DFT results

| Compound | Symmetry | Method | Remark | Result | experimental value |
|---|---|---|---|---|---|
| Sr2CoRuO6 | P4/mbm | r²SCAN | - | largest atomic moment 2.42 μB; magnetisation 0.59 T; size of the spin polarisation at Fermi level 51 %; lead of parallel spins over the best other order 17 meV per magnetic atom | - |
| VCoAs | Pnma | r²SCAN | - | largest atomic moment 1.70 μB; magnetisation 0.00 T | - |
| NaSr5Mn6O18 | P63/mcm | r²SCAN | - | largest atomic moment 2.31 μB; magnetisation 0.00 T; size of the spin polarisation at Fermi level 0.00 %; lead of parallel spins over the best other order -83 meV per magnetic atom | - |
| Fe1 Ni2 Zn1 | P4/mmm | r²SCAN | - | largest atomic moment 3.06 μB; magnetisation 1.04 T; size of the spin polarisation at Fermi level 66 %; lead of parallel spins over the best other order 27 meV per magnetic atom | - |
| Ba1 La7 Sb6 | P2_1 | r2SCAN+rVV10 | the magnetic order is undecided | largest atomic moment 0.21 μB; magnetisation 0.08 T; size of the spin polarisation at Fermi level 4 %; lead of parallel spins over the best other order 1 meV per magnetic atom | - |
| Cr1 F1 O1 | Pmmn | r2SCAN+U+rVV10 | - | largest atomic moment 2.45 μB; magnetisation 0.00 T; lead of parallel spins over the best other order -1 meV per magnetic atom | - |
| Ba7BiCu4Ir4O24 | P-4 | r2SCAN+U | - | largest atomic moment 1.08 μB; magnetisation 0.00 T; lead of parallel spins over the best other order -17 meV per magnetic atom | - |
| Ba3 Cr1 O5 | I4/mcm | r²SCAN | - | largest atomic moment 1.46 μB; magnetisation 0.00 T; lead of parallel spins over the best other order -2 meV per magnetic atom | - |
| NaU2N3 | P63/mmc | r²SCAN | - | largest atomic moment 1.14 μB; magnetisation 0.00 T; lead of parallel spins over the best other order -15 meV per magnetic atom | - |
| As1 Ge16 Mo1 Si31 Sn15 | P1 | r2SCANh | the magnetic order is undecided | largest atomic moment 1.78 μB; magnetisation 0.02 T | - |
| Li1 O4 Pd2 | I4_1/amd | r²SCAN | the magnetic order is undecided | largest atomic moment 0.28 μB; magnetisation 0.00 T; size of the spin polarisation at Fermi level 0.00 %; lead of parallel spins over the best other order -3 meV per magnetic atom | - |
| Hg10GeTcTe4S8 | P1 | r2SCAN+rVV10 | - | largest atomic moment 2.97 μB; magnetisation 0.00 T; lead of parallel spins over the best other order -33 meV per magnetic atom | - |
| La2TiVO6 | P21/c | r²SCAN | - | largest atomic moment 1.74 μB; magnetisation 0.00 T; size of the spin polarisation at Fermi level 0.00 %; lead of parallel spins over the best other order -51 meV per magnetic atom | - |
| Mn1 Si2 Ti1 | Pbam | r²SCAN | - | largest atomic moment 1.83 μB; magnetisation 0.00 T; size of the spin polarisation at Fermi level 0.00 %; lead of parallel spins over the best other order -21 meV per magnetic atom | - |
| Ni5 Pt1 Zn2 | I4/mmm | r²SCAN | - | largest atomic moment 0.60 μB; magnetisation 0.35 T; size of the spin polarisation at Fermi level 55 %; lead of parallel spins over the best other order 40 meV per magnetic atom | - |
| Be2 Fe1 | P6_3/mmc | r²SCAN | - | largest atomic moment 2.47 μB; magnetisation 0.97 T; size of the spin polarisation at Fermi level 14 %; lead of parallel spins over the best other order 57 meV per magnetic atom | - |
| Pb2MnO6 | P42/mnm | r2SCAN+U | - | largest atomic moment 2.67 μB; magnetisation 0.31 T; lead of parallel spins over the best other order 5 meV per magnetic atom | - |
| Fe2 Pd7 | C2/m | r²SCAN | - | largest atomic moment 3.55 μB; magnetisation 0.79 T; size of the spin polarisation at Fermi level 65 %; lead of parallel spins over the best other order 15 meV per magnetic atom | - |
| Ag11 O36 V12 | C2 | r2SCAN+U | the magnetic order is undecided | largest atomic moment 0.35 μB; magnetisation 0.01 T; size of the spin polarisation at Fermi level 64 %; lead of parallel spins over the best other order -1 meV per magnetic atom | - |
| As12 H14 Mn13 O38 | P-1 | r2SCAN+U+rVV10 | the magnetic order is undecided | largest atomic moment 4.25 μB; magnetisation 0.05 T; lead of parallel spins over the best other order -5 meV per magnetic atom | - |
| Mn3FeNiBi2 | Ima2 | r²SCAN | - | largest atomic moment 3.82 μB; magnetisation 1.34 T; size of the spin polarisation at Fermi level 23 %; lead of parallel spins over the best other order 42 meV per magnetic atom | - |
| NaCu6Ta8O24 | Pm-3 | r²SCAN | the magnetic order is undecided | largest atomic moment 0.18 μB; magnetisation 0.03 T; size of the spin polarisation at Fermi level 100 %; lead of parallel spins over the best other order 1 meV per magnetic atom | - |
| iron(III) arsenate (FeAsO4) | P-1 | r2SCAN+U | - | largest atomic moment 3.89 μB; magnetisation 0.00 T; lead of parallel spins over the best other order -26 meV per magnetic atom | FeAsO4 (P21/c): ordered moment = 4.01 μB (for Fe, 4.2 K, time-of-flight neutron powder diffraction) |
| Zr3V2Si3C | P63/mcm | r²SCAN | - | largest atomic moment 1.10 μB; magnetisation 0.00 T; size of the spin polarisation at Fermi level 0.00 %; lead of parallel spins over the best other order -18 meV per magnetic atom | - |